Ta2Ti2GeSi (space group P4mm), +1.5% shear strain between [110] and [001] | r²SCAN (remark: without LO-TO splitting) | highest-frequency Γ mode without LO–TO splitting: 420 cm-1
Ti2InSi (space group P4/mmm) | GGA-PBEsol (remark: without LO-TO splitting) | highest-frequency Γ mode without LO–TO splitting: 370 cm-1
YSF (space group Pnma) | r²SCAN (remark: without LO-TO splitting) | highest-frequency Γ mode without LO–TO splitting: 467 cm-1
Sn6SiO8 (space group F-43m), at 2.5 gigapascals | HISS (remark: without LO-TO splitting) | highest-frequency Γ mode without LO–TO splitting: 888 cm-1
t-LaVO4 | GGA-PBEsol (remark: without LO-TO splitting) | highest-frequency Γ mode without LO–TO splitting: 869 cm-1; vs experimental value: LaVO4 (monazite, P21/c): highest zone-centre phonon = 881 cm⁻¹ (infrared)
CoGe2N2S2 (space group C2/m), at 2 gigapascals | r²SCAN+rVV10 (remark: without LO-TO splitting) | highest-frequency Γ mode without LO–TO splitting: 735 cm-1
InAl4As2P3 (space group R3m) | GGA-PBEsol (remark: without LO-TO splitting) | highest-frequency Γ mode without LO–TO splitting: 449 cm-1
YZn2Ge (space group P4/mmm), ε_biax = +1.6% in the (001) plane | HSE (remark: without LO-TO splitting) | highest-frequency Γ mode without LO–TO splitting: 206 cm-1
BiFeB2O6 (space group R-3) | HISS (remark: not the ground state; without LO-TO splitting) | highest-frequency Γ mode without LO–TO splitting: 1289 cm-1
alpha-SnS (space group Pnma), +2% uniaxial strain along [001] | GGA-PBEsol (remark: doubtful: it relaxed to a cell whose proportions differ from the given one's by over 8%; without LO-TO splitting) | highest-frequency Γ mode without LO–TO splitting: 276 cm-1
ordered Mg0.5Zn0.5S0.5Se0.5 (space group R3m), at 0.5 gigapascals | GGA-PBEsol (remark: without LO-TO splitting) | highest-frequency Γ mode without LO–TO splitting: 384 cm-1
Au2Ge2BiSb (space group Pm), +1% axial strain in the [001] direction | r²SCAN (remark: without LO-TO splitting) | highest-frequency Γ mode without LO–TO splitting: 148 cm-1
V2C (space group R-3m) | r²SCAN (remark: without LO-TO splitting) | highest-frequency Γ mode without LO–TO splitting: 709 cm-1
Cd3HgTe4 (space group R3m) | PET-MAD-S 1.6 (machine-learned potential) (remark: without LO-TO splitting) | highest-frequency Γ mode without LO–TO splitting: 155 cm-1
ordered AlP0.2Sb0.8 (space group R3m) | GGA-PBEsol (remark: without LO-TO splitting) | highest-frequency Γ mode without LO–TO splitting: 415 cm-1
HgGa2S2Se2 (space group C2) | r²SCAN (remark: without LO-TO splitting) | highest-frequency Γ mode without LO–TO splitting: 346 cm-1
SnInPSe (space group P3m1) | rev-vdW-DF2 (remark: without LO-TO splitting) | highest-frequency Γ mode without LO–TO splitting: 289 cm-1
CaF2-type CoSi2, [110], [001] shear strain component = +6.75% | GFN1-xTB (tight binding) (remark: without LO-TO splitting) | highest-frequency Γ mode without LO–TO splitting: 349 cm-1
Ga3Al3P2Sb4 (space group P3m1), fixed Ga3Al3As2Sb4 cell | r²SCAN (remark: without LO-TO splitting) | highest-frequency Γ mode without LO–TO splitting: 405 cm-1
La3FeBi (space group R3m), (0001) in-plane biaxial strain of +2%, no out-of-plane cell relaxation | GGA-PBEsol (remark: without LO-TO splitting) | highest-frequency Γ mode without LO–TO splitting: 120 cm-1
MnCuAl (space group P4/nmm) | GGA-PBEsol (remark: without LO-TO splitting) | highest-frequency Γ mode without LO–TO splitting: 353 cm-1
BaZnOSe (space group P3m1), fixed BaZnOTe cell | HISS+SOC (remark: without LO-TO splitting) | highest-frequency Γ mode without LO–TO splitting: 521 cm-1
In2Ga2NSb3 (space group P3m1) | GGA-PBEsol (remark: without LO-TO splitting) | highest-frequency Γ mode without LO–TO splitting: 500 cm-1
NaFeO3 (space group R-3c), fixed NaRuO3 cell | GGA-PBEsol (remark: without LO-TO splitting) | highest-frequency Γ mode without LO–TO splitting: 533 cm-1